Computed values

formula & space group & case & method & result & lab value \\
\hline
orthorhombic TaNbO$_{5}$ & #31 & - & GGA-PBE & a-axis lattice constant 3.860 angstrom; b-axis lattice constant 3.948 angstrom; cell length c 13.06 angstrom; ρ 5.904 g/cm3; average nearest-neighbour interatomic distance 1.887 angstrom; shortest Ta–neighbor distance in the first coordination shell 1.858 angstrom & - \\
tetragonal NbMnCo$_{3}$Cu$_{3}$ & #115 & - & SevenNet-l3i5 (machine-learned potential) & Hill shear modulus 38.24 GPa; Young's modulus (Voigt–Reuss–Hill average) 104.0 GPa; elastic stiffness c11 174.9 GPa; elastic stiffness c12 148.4 GPa; elastic stiffness c13 92.77 GPa; elastic stiffness c33 135.0 GPa & - \\
L12 PdCu$_{3}$ & - & - & r²SCAN+SOC & V/N 12.4 Å³ per atom & volume 12.56 Å³/atom (diffraction) \\
cubic Ge$_{3}$As$_{4}$ & #220 & -1.6% (001) biaxial strain & r2SCAN meta-GGA & V/N 22.9 Å³ per atom & - \\